DFT results

r2SCAN+U gives Sr2NiTeO6 [I4/m] a largest spin moment within a sphere of 1.71 μB.
r2SCAN+rVV10 predicts that K₂HgPt(CN)₆·2H₂O [#14] has a volume of 15 Å³/atom. As measured, it has a volume of 16.22 Å³/atom (diffraction).
r2SCAN gives Sr2Ni5Zn12 [R-3m] a states at the Fermi level of 0.47 per eV per atom.
r2SCAN shifted to the HSE06 gap gives ferroelectric barium aluminate an onset of direct absorption at 1 per μm of 6.61 eV, a theoretical onset above band gap of 0.81 eV, an onset of direct absorption at 10 per μm of 7.24 eV, a direct absorption at 589 nm of 0.00 per μm and an efficiency of an ideal solar cell 0.5 μm thick by direct absorption of 0.0 %.
r2SCAN+U predicts that ZnSnVF₆ [#163] has a magnetisation of 0.27 T.
r2SCAN gives Ni₂PdGa₃ [#123] a formation energy of -0.4 eV/atom.
r2SCAN predicts that Al5C3N [P63mc] has a mean Bader basin volume (Al) of 4.3 Å³, a mean Bader basin volume (C) of 20.5 Å³ and a mean Bader basin volume (N) of 18.9 Å³.
r2SCAN+rVV10 gives CsCu₂Mn₃Te₆ [#12] a magnetisation of 0.43 T and a spin polarisation at Fermi level of 94 %.